{"compound": "orthorhombic MgSiN2", "system": "(010) facet, 16.2 Å thick", "method": "HSE06@PBE", "calculated band gap [eV]": 4.3, "experiment": "bulk MgSiN2 (wurtzite-type superstructure, orthorhombic, Pna21): band gap = 5.6 eV (powder, X-ray absorption and emission spectroscopy)"}
{"compound": "RuCoSi2", "space_group": "P4/mmm", "method": "RPBE", "calculated band gap [eV]": 0.0}
{"compound": "monoclinic ordered Sb2Se1.5Te1.5", "space_group": "No. 12", "system": "(010) facet, 4.2 Å thick", "method": "HSE06 hybrid DFT", "calculated band gap [eV]": 2.1, "experiment": "bulk Sb2Se1.5Te1.5 (alloy): optical gap = 0.09 eV (optical properties)"}
{"compound": "orthorhombic NbTiZr2HfN5", "space_group": "No. 44", "method": "DFT-LDA", "calculated band gap [eV]": 0.0}
{"compound": "CsKNa8Ba2", "space_group": "P3m1", "method": "PBE+D3", "calculated band gap [eV]": 0.0}
{"compound": "trigonal ordered Ga0.5Al0.5N", "space_group": "No. 156", "system": "(11-20) facet, 6.3 Å thick", "method": "HSE06@PBE", "calculated band gap [eV]": 3.4}
{"compound": "SrCd2As2", "space_group": "P-3m1", "system": "(10-11) surface, 6.8 Å film", "method": "HSE06@PBE", "calculated band gap [eV]": 1.4}
{"compound": "lautite (CuAsS)", "space_group": "No. 62", "system": "(100) facet, 16.9 Å thick", "method": "r2SCAN meta-GGA", "calculated band gap [eV]": 0.2}
{"compound": "tetragonal SnO2", "space_group": "No. 137", "system": "(100) facet, 7.2 Å thick", "method": "RPBE", "calculated band gap [eV]": 0.4, "experiment": "bulk SnO2 (rutile, P42/mnm): band gap = 3.7 eV"}
{"compound": "tetragonal VNa3O4", "space_group": "No. 121", "method": "GGA-PBE", "calculated band gap [eV]": 3.9}
{"compound": "Al2Se3", "space_group": "Cc", "method": "PBE0@PBE", "calculated band gap [eV]": 3.6, "experiment": "band gap = 3.1 eV"}
{"compound": "tetradymite-type Sb2SeTe2", "space_group": "No. 166", "system": "atomically thin sheet, 2-layer stack", "method": "PBE+D3", "calculated band gap [eV]": 0.4, "experiment": "bulk Sb2SeTe2 (R-3m): band gap = 0.34 eV (296 K, optical transmission)"}